We ran r2SCAN on Bi2Mg4O9 in P-3c1 and found that its electric field gradient V_zz at Bi is 17.3 ×10²¹ V/m², its asymmetry parameter η of the Bi EFG tensor is 0.00, its Bi quadrupolar coupling constant C_Q (absolute value) is 177 MHz and its Bi NQR frequency ν_NQR (highest line) is 29.4 MHz.

When Sr3ZnNiO6 in R-3c is calculated with r2SCAN+U, the electric field gradient V_zz at Sr is -6.30 ×10²¹ V/m², the asymmetry parameter η of the Sr EFG tensor is 0.95, the Sr quadrupolar coupling constant C_Q (absolute value) is 46.5 MHz, the Sr NQR frequency ν_NQR (highest line) is 7.14 MHz, the electric field gradient V_zz at Zn is -4.90 ×10²¹ V/m² and the asymmetry parameter η of the Zn EFG tensor is 0.00.

When GdThB8 in Cmmm is calculated with r2SCAN, the unscreened plasma frequency is 3.64 eV, the r.m.s. Fermi speed is 5.83 ×10⁵ m/s, the product of resistivity and mean free path is 23.1 ×10⁻¹⁶ Ω m², the lowest Drude plasma frequency is 2.82 eV, the maximum Drude plasma frequency is 4.26 eV and the figure of merit ρλ along the optimal transport axis is 16.9 ×10⁻¹⁶ Ω m².

When Sc5Mg2RuRh2 in P4/mbm is calculated with r2SCAN, the ε_2 at 0.5 eV excluding the intraband (Drude) term is 102, the ε_2 at 0.75 eV excluding the intraband (Drude) term is 65, the ε_2 at 1 eV excluding the intraband (Drude) term is 46, the ε_2 at 1.25 eV excluding the intraband (Drude) term is 36, the ε_2 at 1.5 eV excluding the intraband (Drude) term is 25 and the ε_2 at 2 eV excluding the intraband (Drude) term is 16.

We ran r2SCAN+rVV10 on Eu3Ga2As4 in C2/c and found that its formation energy is -1.06 eV atom⁻¹.

We ran r2SCAN+rVV10 on In11Se16 in P-4m2 and found that its average volume of indium atoms by Bader partitioning is 18.5 Å3 and its average volume of selenium atoms by Bader partitioning is 32.7 Å3.

When TaAsO4 in P-1 is calculated with r2SCAN shifted to the HSE06 gap, the direct-transition absorption onset at α = 1 × 10⁴ cm⁻¹ is 4.16 eV, the calculated E_onset − E_g is 0.22 eV, the direct-transition absorption onset at α = 10 × 10⁴ cm⁻¹ is 4.47 eV, the direct optical absorption coefficient α at λ = 589 nm is 0.00 per μm and the ideal solar cell efficiency for a 0.5 μm thick absorber with direct absorption only is 0.0 %.

When K2MoBr6 in I4/m is calculated with r2SCAN+U+rVV10, the in-plane (ab) electron effective mass is 2.9 m0.

When C4H5N3S in P-1 is calculated with r2SCAN+rVV10, the elastic constant C11 is 26.6 GPa, the elastic constant C12 is 18.5 GPa, the elastic constant C13 is 7.2 GPa, the elastic constant C22 is 35.8 GPa, the elastic constant C23 is -0.5 GPa and the elastic constant C33 is 22.1 GPa.

We ran r2SCAN+rVV10 on Ba2Ge2Bi in P4/mbm and found that its ε_2 at 0.5 eV excluding the intraband (Drude) term is 29, its ε_2 at 0.75 eV excluding the intraband (Drude) term is 19, its ε_2 at 1 eV excluding the intraband (Drude) term is 23, its ε_2 at 1.25 eV excluding the intraband (Drude) term is 28, its ε_2 at 1.5 eV excluding the intraband (Drude) term is 26 and its ε_2 at 2 eV excluding the intraband (Drude) term is 18.

We ran r2SCAN on TiCd in P4/nmm and found that its per-atom electron population of the occupied Ti(3d) states is 3.0, its occupied Ti 3d band center relative to the Fermi level is -1.20 eV, its per-atom electron population of the occupied Cd(4d) states is 10 and its occupied Cd 4d band center relative to the Fermi level is -9.30 eV.

We ran r2SCAN+rVV10 on Au2SeBr3 in P-1 and found that its average volume per atom is 28.3 Å³/atom.

When Li2Sr3In in P-3m1 is calculated with r2SCAN, the formation energy is -0.21 eV atom⁻¹.

When Yb7Ni4InGe12 in P4/m is calculated with r2SCAN, the unscreened plasma frequency is 2.38 eV, the r.m.s. Fermi speed is 2.11 ×10⁵ m/s, the product of resistivity and mean free path is 21.4 ×10⁻¹⁶ Ω m², the lowest Drude plasma frequency is 1.66 eV, the maximum Drude plasma frequency is 3.38 eV and the figure of merit ρλ along the optimal transport axis is 11.7 ×10⁻¹⁶ Ω m².

We ran r2SCAN+rVV10 on Pd2RhTe6 in C2/m and found that its Pd-4d N(E_F) per eV per Pd atom is 0.37, its Rh-4d N(E_F) per eV per Rh atom is 0.38, its Te-5s N(E_F) per eV per Te atom is 0.042 and its Te-5p N(E_F) per eV per Te atom is 0.35.

We ran r2SCAN on Ba3Pt2O7 in Cc and found that its per-atom electron population of the occupied Ba(5p) states is 5.9, its occupied Ba 5p band center relative to the Fermi level is -11.62 eV, its per-atom electron population of the occupied Pt(5d) states is 7.7, its occupied Pt 5d band center relative to the Fermi level is -3.95 eV, its per-atom electron population of the occupied O(2p) states is 5.0 and its occupied O 2p band center relative to the Fermi level is -3.13 eV.

When CuZn2F6 in P42/mnm is calculated with r2SCAN+U, the average volume per atom is 11.4 Å³/atom.

When La4SeS5 in Immm is calculated with r2SCAN+rVV10, the electric field gradient V_zz at Se is -3.35 ×10²¹ V/m² and the asymmetry parameter η of the Se EFG tensor is 0.64.

We ran HSE06 on K2YPuS4 in P2/m and found that its calculated direct band gap is 2.06 eV.

We ran r2SCAN on CaTaAsO6 in P-31c and found that its formation energy is -2.54 eV atom⁻¹.

When CrCoNi3 in P21/m is calculated with r2SCAN, the Co quadrupolar coupling constant C_Q (absolute value) is 22.7 MHz and the Co NQR frequency ν_NQR (highest line) is 4.44 MHz.

When Ca2AgAl7 in P4mm is calculated with r2SCAN, the optical dielectric constant (real part, 633 nm) is 2.9 and the imaginary part of the dielectric function at 633 nm is 35.

When Sc2Co in I4/mmm is calculated with r2SCAN, the ε_2 at 0.5 eV excluding the intraband (Drude) term is 19, the ε_2 at 0.75 eV excluding the intraband (Drude) term is 26, the ε_2 at 1 eV excluding the intraband (Drude) term is 22, the ε_2 at 1.25 eV excluding the intraband (Drude) term is 20, the ε_2 at 1.5 eV excluding the intraband (Drude) term is 23 and the ε_2 at 2 eV excluding the intraband (Drude) term is 19.

We ran r2SCAN on MgRuAs in Pnma and found that its ε_2 at 0.5 eV excluding the intraband (Drude) term is 19, its ε_2 at 0.75 eV excluding the intraband (Drude) term is 15, its ε_2 at 1 eV excluding the intraband (Drude) term is 16, its ε_2 at 1.25 eV excluding the intraband (Drude) term is 24, its ε_2 at 1.5 eV excluding the intraband (Drude) term is 20 and its ε_2 at 2 eV excluding the intraband (Drude) term is 16.

When Cs2UHfS6 in R-3m is calculated with r2SCAN+rVV10, the average volume of cesium atoms by Bader partitioning is 35.3 Å3, the average volume of uranium atoms by Bader partitioning is 17.3 Å3, the average volume of hafnium atoms by Bader partitioning is 12.4 Å3 and the average volume of sulfur atoms by Bader partitioning is 30.3 Å3.

We ran r2SCAN on Sc4Ir7Si6 in Im-3m (remark: metallic, and in good metals electrons carry most of the heat) and found that its electronic thermal conductivity κ_e at 300 K estimated using the Wiedemann-Franz law is 15 W/(m·K), its Pugh ratio (K/G) is 1.66, its compressional wave velocity is 5.80 km/s, its transverse sound velocity is 3.35 km/s, its Debye velocity is 3.72 km/s, its θ_D is 447 K and its κ_min is 1.1 W/(m·K).

When Na3Cd2TcO6 in C2/m is calculated with r2SCAN shifted to the HSE06 gap, the principal refractive index at 589 nm (31° from b) is 0.07, the refractive index (589 nm, nearly ⊥ ab plane) is 1.67 and the refractive index n at 32° from [100] (λ = 589 nm) is 2.16.

We ran r2SCAN on Pd7InSb2P2 in I4/mmm and found that its average volume of palladium atoms by Bader partitioning is 17.8 Å3, its average volume of indium atoms by Bader partitioning is 14.8 Å3, its average volume of antimony atoms by Bader partitioning is 24.4 Å3 and its average volume of phosphorus atoms by Bader partitioning is 17.4 Å3.

We ran r2SCAN+rVV10 on Y5Te4S in I4/mmm and found that its ε_2 at 0.5 eV excluding the intraband (Drude) term is 21, its ε_2 at 0.75 eV excluding the intraband (Drude) term is 15, its ε_2 at 1 eV excluding the intraband (Drude) term is 15, its ε_2 at 1.25 eV excluding the intraband (Drude) term is 12, its ε_2 at 1.5 eV excluding the intraband (Drude) term is 11 and its ε_2 at 2 eV excluding the intraband (Drude) term is 6.5.

We ran r2SCAN+rVV10 on C18H16B2F8N4 in P-1 and found that its average volume per atom is 9.3 Å³/atom. In the lab, it shows a volume of 10.11 Å³/atom (180 K, diffraction).

When CdNiIO6 in P-31c is calculated with r2SCAN, the I–O nearest-neighbor distance is 1.89 Å, the Ni–O nearest-neighbor distance is 1.94 Å and the Cd–O nearest-neighbor distance is 2.31 Å.

When Co2RhSn3 in Cmmm is calculated with r2SCAN, the Co spin moment magnitude (with SOC) is 1.25 μ_B.